OFR2 gives Cu1 Nb1 Ti2 in #225 a formation energy of 0.03 eV/atom.
HSE06 predicts that As2 Ga1 In5 Sb4 in #8 has a formation energy of -0.26 eV/atom.
r2SCAN gives Hf1 N1 Sc1 in #156 a formation energy of -1.36 eV/atom.
r²SCAN+SOC predicts that Ba1 Sn1 Zn1 in #12 has a formation energy of -0.54 eV/atom.
PBEsol gives Li1 Sc1 Te2 in #156 a formation energy of -1.14 eV/atom.
PET-OMAD-S (machine-learned potential) gives cubic Mg$_{2}$Ge a formation energy of -0.29 eV/atom. In the lab, Mg2Ge (Fm-3m) shows a formation enthalpy of -103 kJ/mol (least negative of the published measurements).
HSE06 predicts that Mg2 S1 Se4 Zn3 in #160 has a formation energy of -1.09 eV/atom.
r²SCAN+D3(BJ)-ATM predicts that Lu2 Se1 Si1 in #166 has a formation energy of -1.41 eV/atom.
optPBE-vdW gives Al6 Cu3 Hf2 Sc1 in #12 a formation energy of -0.37 eV/atom.
PET-OMat-S (machine-learned potential) predicts that VSeTe in C2/m (remark: doubtful: it relaxed to a cell whose proportions differ from the given one's by over 8%) has a formation energy of -0.51 eV/atom.
LDA predicts that Hf2 S3 Sn1 Te3 in #156 (remark: doubtful: it includes the strain energy of another functional's geometry) has a formation energy of -0.85 eV/atom.
LDA gives Co1 Mn2 Ni1 in #123 (remark: not the ground state; doubtful) a formation energy of 0.01 eV/atom.
optB88-vdW gives Ba1 Ga2 Pd2 Sc1 in #164 a formation energy of -0.79 eV/atom.
r²SCAN+SOC predicts that Al3 Cu2 Pd1 Sc2 Zr1 in #38 (remark: doubtful: it relaxed to a cell whose proportions differ from the given one's by over 8%) has a formation energy of -0.62 eV/atom.
r2SCAN gives Al1 O2 S1 Y1 in #99 a formation energy of -3.11 eV/atom.
MACE-MPA-0 (machine-learned potential) gives C3 Mo4 N1 Ti4 in #107 a formation energy of -0.71 eV/atom.
PET-OMat-S (machine-learned potential) predicts that Ba3 Bi2 Ca1 Sn2 in #69 has a formation energy of -0.62 eV/atom.
PET-OMAD-S+D3(BJ) (machine-learned potential) predicts that Al5 As2 N2 P1 in #160 has a formation energy of -0.50 eV/atom.
r2SCAN predicts that Ca3 O5 Si1 in #215 (remark: doubtful: two programs disagree under PBEsol) has a formation energy of -3.23 eV/atom. In the lab, Ca3 O5 Si1 (phase not stated) shows a formation enthalpy of -2929.2 kJ/mol (single crystal, 298 K).
r2SCAN gives La1 O4 Ta1 in #36 a formation energy of -3.56 eV/atom.
PBEsol gives Ag2 Be1 Se4 Sn1 in #121 a formation energy of -0.31 eV/atom.
PBEsol predicts that C1 N1 Ta1 Ti1 in #157 has a formation energy of -0.79 eV/atom.
LDA+SOC predicts that Al1 Ga1 N4 Sc2 in #156 has a formation energy of -1.52 eV/atom.
PBEsol gives C4 Cd1 N4 Pb1 S4 in #5 a formation energy of 0.15 eV/atom.
HSE06 gives Ca2 Cd3 O6 Zn1 in #5 a formation energy of -1.65 eV/atom.
PBEsol gives Ge2 Nb2 Ti1 Y1 in #99 a formation energy of -0.58 eV/atom.
r2SCAN predicts that Mg1 S1 Se1 Zn1 in #9 has a formation energy of -1.23 eV/atom.
r²SCAN+SOC gives Cu1 Hf1 In1 in #194 a formation energy of -0.19 eV/atom.
r2SCAN predicts that Al1 Ga4 Ni6 Si1 in #139 has a formation energy of -0.42 eV/atom.
PET-OMat-S (machine-learned potential) predicts that Sb2 Se1 Te2 in #11 has a formation energy of -0.11 eV/atom.
r2SCAN predicts that Ga4PAs2Sb in R3m has a formation energy of -0.37 eV/atom.
HSE06 gives Ag1 B1 Cd2 O4 in #121 a formation energy of -1.30 eV/atom.